First-principles data

Crystal	Symmetry	System	Functional	Remark	Result	measured
Zn<sub>4</sub>CdSe<sub>3</sub>Te<sub>2</sub>(010) surface	Imm2, No. 44	film 8.4 angstroms in thickness	HSE06 hybrid DFT	-	computed band gap 2.13 eV	-
Co<sub>6</sub>BSn<sub>2</sub>	Fm-3m, No. 225	-	PBEsol+DMFT	-	computed band gap 0.00 eV	-
TiNb<sub>2</sub>Ba<sub>3</sub>O<sub>9</sub>	P-3m1, No. 164	V<sub>Nb</sub><sup>0</sup> defect, periodic cell with 30 atoms	HSE06 hybrid DFT	-	mean density of states in a window of roughly ±0.4 eV centred on E<sub>F</sub> 0.364 states/eV per atom	-
NiTi<sub>2</sub>B<sub>2</sub>	P4/mbm, No. 127	-	optB88-vdW	-	mean density of states in a window of roughly ±0.4 eV centred on E<sub>F</sub> 0.624 states/eV per atom	-
Ti<sub>5</sub>NbSi<sub>6</sub>	Immm, No. 71	V<sub>Ti</sub><sup>0</sup> defect (site 2 of 3), periodic cell with 24 atoms	r²SCAN+SOC	doubtful: the average over energy may be far from the value at the Fermi level itself, and can even change the other way	mean density of states in a window of roughly ±0.4 eV centred on E<sub>F</sub> 0.563 states/eV per atom	-
A15 Nb3Ge	Pm-3n	Sb substituting for Nb, 1 in 24	SevenNet-0 (machine-learned potential)	-	substitution energy E<sub>sub</sub> 0.85 eV	-
KNaCdSnS4	I-4	(100) surface, 17.4 Å film	r2SCAN meta-GGA	-	EA 3.97 eV	-
FeTlBr<sub>3</sub>(001) surface	Pnma, No. 62	film 7.5 angstroms in thickness	optPBE-vdW	-	magnetization M 0.80 μB/atom	-
CaAsSe<sub>3</sub>	P1, No. 1	Cl<sub>Se</sub> defect (site 4 of 6), sublattice concentration 1/18	DFT (PBEsol)	doubtful: the cell, or its vacuum, may be too small for this result	substitution energy E<sub>sub</sub> -0.69 eV	-
magnesium zirconate	I4/mcm, No. 140	-	mBJ	-	computed band gap 4.36 eV	-
Ga<sub>3</sub>AuPd<sub>4</sub>Sr<sub>2</sub>	P-4m2, No. 115	Zn<sub>Ga</sub> defect (5-fold site), 6.67% Zn-doped	DFT (PBEsol)	-	mean density of states in a window of roughly ±0.4 eV centred on E<sub>F</sub> 0.445 states/eV per atom	-
D1a Ni<sub>4</sub>W	-	-	r2SCAN meta-GGA	-	V/N 11.4 Å3/atom	volume 11.67 Å³/atom (diffraction)
TiSi<sub>3</sub>O<sub>8</sub>	P2/m, No. 10	N<sub>O</sub> defect (site 4 of 4), 6.25% N-doped	r2SCAN meta-GGA	-	a-axis length 4.301 Å; b lattice parameter 2.743 Å; c-axis lattice parameter 8.664 Å; average bond length at the dopant site (3 nearest neighbors) 1.822 Å; per-atom volume change ΔV/V<sub>0</sub> 0.911 %	-
Hf3Ta2NbC6	P-3m1	neutral Ta-on-Hf antisite (site 2 of 2), 36-atom cell	r²SCAN+D3(BJ)+SOC	-	mean density of states in a window of roughly ±0.4 eV centred on E<sub>F</sub> 0.268 states/eV per atom	-
GeSiO<sub>4</sub>(010) surface	Cmmm, No. 65	film 9.2 angstroms in thickness	r²SCAN+D3(BJ)-ATM	-	ionisation energy 7.86 eV	-
Be<sub>4</sub>KAs<sub>3</sub>	P4/mmm, No. 123	V<sub>Be</sub><sup>0</sup> defect, periodic cell with 32 atoms	HSE06 hybrid DFT	doubtful	computed largest gap near E<sub>F</sub> 0.582 eV	-